{"compound": "wolframite-type magnesium tungsten oxide", "space_group": "P2/c", "method": "hybrid DFT (HSE06)", "calculated band gap [eV]": 4.9, "measured": "band gap 4.95 eV (77 K, excitation threshold of thermally stimulated luminescence)"}
{"compound": "monoclinic Cu2SiS3", "method": "DFT (r2SCAN)", "calculated band gap [eV]": 1.6, "measured": "band gap 2.56 eV (powder)"}
{"compound": "digold trioxide", "space_group": "Fdd2", "method": "hybrid DFT (HSE06)", "calculated band gap [eV]": 2.5}
{"compound": "potassium tetrafluoroindate", "space_group": "Cmcm", "method": "hybrid DFT (HSE06)", "calculated band gap [eV]": 6.7}
{"compound": "K2NaYF6", "space_group": "Fm-3m", "method": "hybrid DFT (HSE06)", "calculated band gap [eV]": 8.6}
{"compound": "stishovite (silicon dioxide)", "method": "hybrid DFT (HSE06)", "calculated band gap [eV]": 7.7, "measured": "optical gap 8.75 eV (single crystal, 290 K, optical absorption threshold)"}
{"compound": "strontium thiogallate", "space_group": "Cccm", "method": "hybrid DFT (HSE06)", "calculated band gap [eV]": 3.9, "measured": "SrGa2S4 (orthorhombic, Fddd): band gap 4.4 eV"}
{"compound": "K2ZrGe2O7", "space_group": "C2/c", "method": "hybrid DFT (HSE06)", "calculated band gap [eV]": 5.9}